Computed values

When Cu3TaSe3S (space group R3m) is calculated with DFT (PBEsol), the highest zone-centre vibration of the computed cell is 401.6 cm⁻¹ and the energy of mixing from Cu3TaSe4 and Cu3TaS4 in the P-43m structure is -2.924 meV/atom. When brookite TiO2 (space group Pbca) is calculated with Buckingham (force field), the volume is 10.6 Å³/atom. Experimentally, it has a volume of 10.72 Å³/atom (diffraction). When luzonite-type InGa3N4 is calculated with DFT (PBEsol), the highest zone-centre vibration of the computed cell is 650.2 cm⁻¹ and the energy of mixing from InN and GaN in the F-43m structure is 41.71 meV/atom. When In substituting for Ge in a sheet of GeGaSbTe4 (1 in 4) is calculated with DFT (PBE) (remark: doubtful), the work function is 4.76 eV. When awaruite (FeNi3) is calculated with DFT (LDA), the net moment is 1.14 μB/atom. Experimentally, FeNi3 (Pm-3m) has a saturation moment per atom of 1.183 μB (magnetic induction). We ran PET-MAD-S 1.6 (machine-learned potential) on Ru3Cu4Al3 (space group Pm) and found that its shear modulus (Hill average) is 39.56 GPa, its Young's modulus (Hill average) is 110.3 GPa and its Poisson's ratio (Hill average) is 0.394. When Cu substituting for Ni in NiO (space group R-3m) (1 in 14) is calculated with DFT (PBE), the lattice constant a is 2.972 Å, the lattice constant c is 7.232 Å, the mean distance from the doped site to its 6 nearest neighbours is 2.159 Å and the change in volume per atom is 0.308 %. We ran DFT (r2SCAN) on a (111) slab of Pt3Hg (space group Pm-3m) (11.5 Å thick film) and found that its surface energy is 1.13 J/m2. We ran DFT (LDA) on a (010) slab of AlNbO4 (space group Cmmm) (9.7 Å thick film) and found that its ionization energy is 7.35 eV. We ran PBE+D3(BJ) on a neutral Al vacancy (site 3 of 4) in Al4SeS3 (space group P3m1) (32-atom cell, from the pure elements) and found that its defect formation energy is 2.97 eV. We ran DFT (r2SCAN) on Cd at the Al position in Co2NiAl (space group I4/mmm) (dopant: Cd, 20%) and found that its density of states within about 0.4 eV of the Fermi level is 0.773 states/eV per atom, its spin polarisation near the Fermi level is -59.71 %, its net spin moment of the cell is 18.44 μB and its largest spin moment on one atom is 1.748 μB. We ran DFT (PBEsol) on Zn substituting for In (next to 3 As and 1 Sb) in In2AsSb (space group P3m1) (5.56% Zn) and found that its lattice constant a is 4.407 Å, its lattice constant c is 7.349 Å, its mean distance from the doped site to its 4 nearest neighbours is 2.551 Å and its change in volume per atom is -1.572 %. We ran revPBE+D3(BJ) on Bi2Te3 (space group R-3m) and found that its hole mass (harmonic mean over directions) is 0.062 m_e. Experimentally, Bi2Te3 (R-3m) has a hole mass of 0.21 m_e (300 K). We ran DFT (PBEsol) on a (0001) slab of alpha-quartz GeO2 (space group P3_221) (9.5 Å thick film) and found that its ionization energy is 8.24 eV. When a neutral vacancy on the P sublattice (next to 3 Al and 1 In) in InAl2P2As (space group P3m1) (calculated in a cell of 24 atoms) is calculated with r2SCANh, the calculated gap between filled and empty levels is 0.000 eV. We ran BLYP on neutral antisite In on the Sc sublattice in ScInYGaN4 (space group P2/m) (32-atom cell, chemical potentials of the pure elements) (remark: doubtful: it includes the strain energy of another functional's geometry) and found that its defect formation energy is 4.92 eV.